Computed values

crystal & symmetry & case & theory & remark & result & measured \\
\hline
monoclinic BiSb2GaTe6 & Cm & - & HSE06+D3 & - & V/N 32.7 Å^3/atom & - \\
WMo3C2 & P2 & neutral Mo interstitial, 24-atom cell & LDA & - & density of states within about 0.4 eV of the Fermi energy 0.532 states/eV per atom & - \\
tetragonal Cu4AgCo(110) slab & P4mm & 3.7 Å film & PET-OMat-S (machine-learned potential) & - & surface energy per unit area 1.44 J m⁻² & - \\
antifluorite Mg2Si & - & Co replacing Mg, 1 in 16 & r²SCAN & doubtful: the moment doesn't fit the electron count, so bands are partly filled on this k-mesh & M_tot per cell 2.778 Bohr magnetons; maximum atom-resolved spin moment 1.981 Bohr magnetons & - \\
orthorhombic CdCu2GeSe2Te2 & Fmm2 & Br replacing Te, 1 in 8 & r²SCAN+SOC & - & density of states within about 0.4 eV of the Fermi energy 0.295 states/eV per atom & - \\
triclinic WLiNa3O5(001) slab & P-1 & 14.1 Å film & GAM & - & VBM depth below vacuum 4.54 eV & - \\
orthorhombic Al3ScBa6O12 & Amm2 & - & SevenNet-0 (machine-learned potential) & - & highest Gamma-point phonon wavenumber of the calculated cell 659.2 cm-1 & - \\
monoclinic Sr2As5P & Cm & - & r²SCAN & - & V/N 25.0 Å^3/atom & - \\
Ba3Mg4Zn4 & I-42m & neutral Zn vacancy, 33-atom cell, from the pure elements & MS0 & doubtful: it includes the strain energy of another functional's geometry & formation enthalpy 0.40 eV & - \\
rhombohedral Bi2AuTe & R-3m & - & PBEsol & doubtful: it relaxed to a cell whose proportions differ from the given one's by over 8%; without LO-TO splitting & highest-frequency Γ mode without LO–TO splitting 108 cm-1 & - \\
monoclinic In2Au3Pd(100) slab & C2/m & 5.9 Å film & PBEsol & - & surface energy per unit area 1.05 J m⁻² & - \\
trigonal IrWNbO9 & P3 & - & r²SCAN & - & density of states within about 0.4 eV of the Fermi energy 0.326 states/eV per atom & - \\
monoclinic Sn2SrRb2Se4(010) slab & C2/m & 6.3 Å film & HISS & - & electron affinity 2.57 eV & - \\
hexagonal PtYAs & P63/mmc & Ca replacing Y (site 2 of 2), 6.25% Ca & HSE06 & - & density of states within about 0.4 eV of the Fermi energy 0.172 states/eV per atom & - \\
rhombohedral Co2Ca3O6 & R-3c & Pt replacing Co (site 1 of 2), 1 in 8 & HSE06 & doubtful & theoretical largest eigenvalue gap in the neighborhood of the Fermi level 1.079 eV & Co2Ca3O6 (R-3c): band gap 1.55 eV (film, 100 nm, optical absorption) \\
IrPtSi & F-43m & (110) surface, 6.0 Å film & vdW-DF & - & theoretical band gap 0.00 eV & - \\
monoclinic In2ScYN4(010) slab & P21/m & 8.3 Å film & HSE06 & - & theoretical band gap 0.86 eV & - \\
tetragonal SnTiMg2 & P4/mmm & neutral Ti on the Mg site, 32-atom cell & r²SCAN+SOC & - & density of states within about 0.4 eV of the Fermi energy 0.638 states/eV per atom & - \\
cubic SnF3 & Fm-3m & Pb replacing Sn (site 2 of 2), 1 in 8 & HSE06 & - & theoretical largest eigenvalue gap in the neighborhood of the Fermi level 3.946 eV; theoretical ε(lowest unoccupied) − ε(highest occupied) 3.946 eV & - \\
Ge7Si3 & I-4m2 & In substituting for Ge (site 3 of 4), 1 in 21 & PBEsol & - & theoretical ε(lowest unoccupied) − ε(highest occupied) 0.000 eV & - \\
monoclinic Sn2Ge5C & Pm & - & N12 & - & density of states within about 0.4 eV of the Fermi energy 0.183 states/eV per atom & - \\
monoclinic Bi2Ag2Ba & P21/m & - & SCAN+rVV10 & doubtful: it includes the strain energy of another functional's geometry & formation energy per atom -0.49 eV per atom & - \\
Y2Ni4GeAs3 & P-4m2 & - & HSE06 & - & density of states within about 0.4 eV of the Fermi energy 0.351 states/eV per atom; polycrystalline shear modulus in the Voigt-Reuss-Hill approximation 44.66 GPa; E_Hill 120.6 GPa; elastic stiffness constant C11 185.1 GPa; elastic stiffness constant C12 101.5 GPa; elastic stiffness constant C13 112.3 GPa & - \\
monoclinic BeP2 & P21/c & - & r²SCAN+D3(BJ)-ATM & - & V/N 16.0 Å^3/atom & - \\